Calculated properties

Ba2LaPd9 [R-3m] by r²SCAN → volume 19.9 Å³ per atom
Li₂PdO₂ [Immm] by r²SCAN → volume 10.3 Å³ per atom [lab value: volume = 10.41 Å³/atom (diffraction)]
LaCCl [C2/m] by r²SCAN+D4 → volume 23.4 Å³ per atom
Bi₄CdSe₇ [P-3m1] by r²SCAN+rVV10 → volume 27.9 Å³ per atom
YHfZr₂N₄ [R3m] by r²SCAN → volume 12.5 Å³ per atom
La10Sn3Sb3 [P-62m] by r²SCAN+rVV10 → volume 33.5 Å³ per atom
Ni₈Al [I4/mmm] by r²SCAN → volume 10.7 Å³ per atom
RhAsSe [P2₁3] by r²SCAN → volume 17.7 Å³ per atom
Cd₂AsCl₂ [P2₁/c] by r²SCAN+rVV10 → volume 25.5 Å³ per atom [lab value: volume = 25.63 Å³/atom (diffraction)]
TbIBr₂ [C2/m] by rev-vdW-DF2 → volume 37.6 Å³ per atom
NaMo₆Se₈ [P1] by r²SCANh → volume 21.4 Å³ per atom [lab value: NaMo6Se8 (R-3): volume = 20.66 Å³/atom (300 K, diffraction)]
BaMg₂(PO₄)₂ [I4₁/acd] by r²SCAN+U → volume 11.4 Å³ per atom
Ho₈Cu₉Pb₇ [Fmm2], spin-restricted by r²SCAN → volume 21.6 Å³ per atom
Cu2InAlSe4 [I-4] by r²SCAN → volume 23.1 Å³ per atom
MgAl₂Te₂S₂ [R-3m] by HSE06+D3 → volume 24.7 Å³ per atom
zircon-type NdCrO₄ by r²SCAN+U → volume 14.3 Å³ per atom [lab value: volume = 13.99 Å³/atom (diffraction)]
PrPdIn₅ [P4/mmm] by r²SCAN → volume 24.3 Å³ per atom
Ag₁₁CuAl₁₂Se₁₂S₁₂ [P1] by r²SCANh → volume 22.5 Å³ per atom
MnAl2Si [P63/mmc] by r²SCAN → volume 13.6 Å³ per atom
RbInSb [C2/m] by r²SCAN+rVV10 → volume 34.9 Å³ per atom
HfTi2C3 [Immm] by r²SCAN → volume 11.0 Å³ per atom
RbTbSe₂ [R-3m] by r²SCAN+rVV10 → volume 30.3 Å³ per atom [lab value: volume = 30.37 Å³/atom (153 K, diffraction)]
BaTa₂O₆ [P-31m] by B3LYP → volume 16.1 Å³ per atom
InB₃₁N₃₂ [Imm2] by HSE06+D3 → volume 9.0 Å³ per atom
ZrNi₃Ge₂ [C2/m], spin-restricted by r²SCAN+rVV10 → volume 13.7 Å³ per atom
YGa [R-3m] by r²SCAN+rVV10 → volume 25.2 Å³ per atom [lab value: YGa (Cmcm): volume = 23.79 Å³/atom (diffraction)]
AlCrO₃ [P2₁/m] by r²SCAN → volume 10.7 Å³ per atom
alumotantite (AlTaO₄) by r²SCAN → volume 10.0 Å³ per atom [lab value: volume = 10.06 Å³/atom (diffraction)]
V2TeO6 [P42/mnm] by HSE06 → volume 10.6 Å³ per atom
Rb₆HgSe₄ [P6₃mc] by r²SCAN+rVV10 → volume 36.7 Å³ per atom
Ag₂(ClO₄)(SCN) [C2/c] by HSE06 → volume 16.4 Å³ per atom [lab value: volume = 15.66 Å³/atom (293 K, diffraction)]
MnIr₈ [I4/mmm] by r²SCAN → volume 14.1 Å³ per atom